Computed values

formula & space group & system & theory & remark & result & experiment \\
\hline
C16H8N2 & P-1, No. 2 & - & HSE06+D3 & - & average volume per atom 10.5 Å3/atom & volume 10.40 Å³/atom (293 K, diffraction) \\
MgLi2SiSe4 & I-42m, No. 121 & - & PET-OMAD-S (machine-learned potential) & - & average volume per atom 23.0 Å3/atom & - \\
TiNb3W3Al & R3 & -0.75% uniaxial strain along [11-20] & PBEsol+DMFT & - & maximum dynamically screened moment of a d shell in the paramagnetic state 0.085 Bohr magnetons; maximum instantaneous local moment of a d shell 1.728 Bohr magnetons; mass enhancement factor 1.061 & - \\
HfNb3In2 & P1, No. 1 & (001) biaxial strain, ε = -2% & SevenNet-l3i5 (machine-learned potential) & - & elastic strain energy 7.109 meV atom⁻¹; average of the two in-plane principal stresses (tension taken as positive) -2.915 GPa & - \\
MgAt2 & I-42d, No. 122 & - & PET-MAD-S 1.6 (machine-learned potential) & doubtful: it relaxed to a cell whose proportions differ from the given one's by over 8%; without LO-TO splitting & highest Γ-point phonon frequency 233 cm⁻¹ & - \\
C26H18N4Ni & Cmc2_1, No. 36 & under 4 GPa pressure & rVV10 & - & average volume per atom 7.9 Å3/atom & C26H18N4Ni (Cmc21) at ambient pressure: volume 9.38 Å³/atom (150 K, diffraction) \\
La2YBiTe2 & Imm2, No. 44 & +2.4% axial strain in the [001] direction & PET-OMat-S (machine-learned potential) & - & elastic strain energy 2.385 meV atom⁻¹; uniaxial stress (tension positive) 1.015 GPa & - \\
Ti2Rh4NiPd & Cmmm, No. 65 & - & PET-OMat-S (machine-learned potential) & without LO-TO splitting & highest Γ-point phonon frequency 243 cm⁻¹ & - \\
CdHgZn4Se6 & P3m1, No. 156 & - & PBEsol & - & calculated Eg^dir 0.163 eV & - \\
Mn2SbBi & R-3m, No. 166 & lattice fixed to that of Sc2SbBi & r2SCAN & - & bulk modulus B 35 GPa & - \\
InAl4NAs4 & Imm2 & - & r2SCAN & - & ΔEf -0.60 eV per atom & - \\
Sr2PdH4 & I4/mmm, No. 139 & - & PET-MAD-S 1.6 (machine-learned potential) & - & bulk modulus B 38 GPa & - \\
Br & Cmce & at 2 GPa & rVV10 & - & effective mass of electrons 1.16 m_0 & - \\
LiSr4TaNb2O12 & I4/mmm, No. 139 & - & MS1 & doubtful: it includes the strain energy of another functional's geometry & ΔEf -2.97 eV per atom & - \\
SrTaNO2 & Ima2, No. 46 & (001) biaxial strain, ε = -4.5% & HSE06 & - & lattice parameter a 5.453 Å; b-axis length 5.478 Å; lattice parameter c 8.494 Å; theoretical density 8.234 g/cm3; avg. NN distance rNN 2.045 Å; d_min(Sr–first shell) 2.479 Å & - \\
Cr3Si-type V3Ni & - & -3% strain along [111], no Poisson relaxation & SG4 & - & density of states N(E) averaged over approximately EF ± 0.2 eV 1.432 states/eV per atom; elastic strain energy 12.27 meV atom⁻¹; uniaxial stress (tension positive) -10.63 GPa & - \\
AgSnTlS3 & Cmcm & -0.8% biaxial strain in the (001) plane & HSE06 & - & threshold energy for strong absorption (10 per micrometer) 2.183 eV; R(589 nm) 34.64 %; index of refraction n for 589 nm light 3.822; index of refraction n for 193 nm light 1.584; 193 nm extinction coefficient 1.960 & - \\
Sc2Rh4ZnGe & R-3m & - & PET-OMat-S (machine-learned potential) & - & G_VRH 69.58 GPa; E_Hill 182.2 GPa; stiffness matrix element C11 255.2 GPa; stiffness matrix element C12 113.3 GPa; stiffness matrix element C13 106.9 GPa; stiffness matrix element C33 266.5 GPa & - \\
TaW7 & Cmmm, No. 65 & - & WC & - & calculated band gap 0.00 eV & - \\
Ru2Co3Si10 & R-3m, No. 166 & - & r2SCAN & - & average volume per atom 13.4 Å3/atom & - \\
ordered MgSb0.5As1.5 & Cmc2_1, No. 36 & under 1.5 GPa pressure & r2SCAN & - & average volume per atom 26.8 Å3/atom & - \\
ordered Hg0.2Zn0.8S0.4Te0.6 & R3m, No. 160 & - & r2SCAN-L & doubtful: it includes the strain energy of another functional's geometry & ΔEf -0.51 eV per atom & - \\
MgLa2O4 & Cmce, No. 64 & - & MS1 & - & ΔEf -3.33 eV per atom & - \\
SrHfPb2O6 & F-43m & - & PBEsol & - & average volume per atom 14.4 Å3/atom & - \\